At the rev-vdW-DF2 level, ZrRuPtZn [Pmmm] shows a volume of 16 Å³/atom.

At the r2SCANh level, LaHfN2I [P2_1/m] (under 2 GPa pressure) shows a calculated smallest direct gap of 2.961 eV.

According to DD-RSH-CAM, NaLaTe2 [R-3m] has a calculated band gap of 2.3 eV.

According to r2SCAN, TaO (tantalum(II) oxide) [Fm-3m] (in the TaC lattice) has a mean distance to the nearest neighbour of 2.231 Å and a mean distance from the O site to its 6 nearest neighbours of 2.231 Å.

At the r2SCAN level, MoSi2-type Ti2Zn [I4/mmm] shows a density of states within about 0.2 eV of the Fermi level of 0.838 states/eV per atom and a mean Fermi velocity of 3.041 10⁵ m/s.

At the PBEsol level, MgZn5Se6 [P3m1] shows a lowest optical phonon at the zone centre (negative if imaginary) of 28.14 cm⁻¹, a mean electronic relative permittivity of 6.808, a long-wavelength refractive index (mean over directions) of 2.609 and a birefringence (extraordinary less ordinary index) of -0.013.

At the BEEF-vdW level, WTa2VC3 [R3m] shows a density of states within about 0.2 eV of the Fermi level of 0.445 states/eV per atom.

At the r2SCAN level, Rh2Ni2Mg3In [Fmmm] (biaxially strained by +1.5% in the (100) plane) shows a density of states within about 0.2 eV of the Fermi level of 0.231 states/eV per atom, an energy relative to the unstrained cell of 3.747 meV/atom and a mean in-plane stress, positive in tension of 2.786 GPa.

According to r2SCAN, Zn4S2SeTe [Cm] has a lowest optical phonon at the zone centre (negative if imaginary) of 50.97 cm⁻¹, a mean electronic relative permittivity of 6.261 and a long-wavelength refractive index (mean over directions) of 2.502.

At the HSE06 level, TiMoC2 [R3m] shows a lowest optical phonon at the zone centre (negative if imaginary) of 229.2 cm⁻¹.

At the PET-OMAD-S (machine-learned potential) level, Na3As (trisodium arsenide) [Pm-3m] shows a volume of 44 Å³/atom. Experimentally, Na3As (P63/mmc) has a volume of 25.17 Å³/atom (diffraction).

According to PET-OMat-S (machine-learned potential), CaLa2Ru [P4/mmm] has a bulk modulus of 32 GPa.

At the PET-OMat-S (machine-learned potential) level, In6AlP5As2 [R3m] shows a bulk modulus of 58 GPa.

According to r2SCAN+D3(BJ), Al3BP3Sb [Amm2] has a hole mass (harmonic mean over directions) of 0.284 m_e.

At the r2SCAN level, Ti3Mo5 [C2] shows a density of states within about 0.2 eV of the Fermi level of 0.890 states/eV per atom.

According to optB86b-vdW+SOC, MoZn4 [Im-3m] has a calculated band gap of 0.0 eV.

At the HSE06 level, PbTi2SnO6 [Amm2] (biaxially strained by +2.4% in the (001) plane) shows a calculated band gap of 2.3 eV.

According to PBEsol, MgCd3TeS3 [Cm] has a hole mass (harmonic mean over directions) of 0.328 m_e, a shear modulus (Hill average) of 16.20 GPa, a Young's modulus (Hill average) of 44.16 GPa, a highest zone-centre vibration of the computed cell of 334.6 cm⁻¹, an energy of mixing from MgCd3Te4 and MgCd3S4 in the I-42m structure of 21.83 meV/atom and a Poisson's ratio (Hill average) of 0.363.

According to vdW-DF-cx, La3AlO [P4/mmm] has a calculated band gap of 0.0 eV.

According to DD-r2SCANH, Cs4AuI2Cl [P2/m] has a calculated band gap of 5.3 eV.

At the r2SCAN-L level, LaRu2P2 [Fmmm] shows a calculated band gap of 0.0 eV. Measurements on LaRu2P2 (I4/mmm) find a band gap of 0 eV (a metal, no gap).

At the BEEF-vdW level, Fe2CoGe [P4/mmm] (biaxially strained by -1% in the (100) plane) shows a volume of 12 Å³/atom.

According to PET-MAD-S 1.6 (machine-learned potential), CuAg2Al [I4/mmm] (in the CuAg2In lattice) has a lowest optical phonon at the zone centre (negative if imaginary) of 51.08 cm⁻¹.

According to PET-OMAD-S (machine-learned potential), ZrGe (zirconium monogermanide) [Cmcm] has a bulk modulus of 123 GPa.

According to PET-OMat-S (machine-learned potential), AuInSe2 [R-3m] has an elastic constant C44 of 4.70 GPa, a Poisson's ratio (Hill average) of 0.399, a longitudinal speed of sound in a polycrystal of 2.913 km/s, a transverse speed of sound in a polycrystal of 1.195 km/s and an elastic Debye temperature of 130.9 K.

At the SevenNet-0 (machine-learned potential) level, MgBi2HfO6 [R3] (+4.5% shear strain between [11-20] and [0001]) (remark: without LO-TO splitting) shows a highest zone-center phonon frequency of 661 cm-1.

According to r2SCAN+rVV10, Zr2MoSe3Te3 [P3m1] has a density of states within about 0.2 eV of the Fermi level of 0.298 states/eV per atom, a shear modulus (Hill average) of 24.33 GPa, a Young's modulus (Hill average) of 58.67 GPa, an elastic constant C11 of 99.37 GPa, an elastic constant C12 of 17.97 GPa and an elastic constant C13 of 13.06 GPa.

According to PBEsol, Ag2LiInBr2Cl4 [P1] has a volume of 24 Å³/atom.

At the r2SCAN level, CsRbNaP [P6_3mc] shows a formation energy of -0.4 eV/atom.

According to HSEsol, FeNi2Ge [Fm-3m] has a calculated band gap of 0.0 eV.

According to HSE06, Zr3C [Immm] has a density of states within about 0.2 eV of the Fermi level of 0.640 states/eV per atom and a mean Fermi velocity of 3.638 10⁵ m/s.

According to MS-B86bl, AuLi3 [Pm-3m] has a calculated band gap of 0.0 eV.